DFT results

Formula	Space group	Case	experimental value	Theory	Remark	Result
Sc₃Ga₂AlN₆	P3m1	Hg_Ga center (site 1 of 2), 1 in 6	-	GGA-PBE	doubtful: the moment doesn't fit the electron count, so bands are partly filled on this k-mesh	calculated width of the largest electronic gap close to E_F 1.770 eV; calculated gap between the highest occupied and lowest unoccupied levels 0.000 eV
TlInSe₂ (thallium indium diselenide)	I4/mcm	(1 0 1) surface, 5.1 Å film	bulk TlInSe2 (I4/mcm): band gap 1.18 eV (300 K, optical absorption edge)	r²SCAN+rVV10	-	calculated electronic band gap 2.07 eV
CdHgTe2	R3m	(11-20) surface, 9.4 Å film	-	GGA-PBE	-	valence band maximum below the vacuum level 5.15 eV
defect stannite zinc indium selenide	-	(1 0 1) surface, 5.1 Å film	ZnIn2Se4 (I-42m): band gap 1.82 eV (film, 293 K, optical absorption)	HSE06@PBE	-	calculated electronic band gap 2.19 eV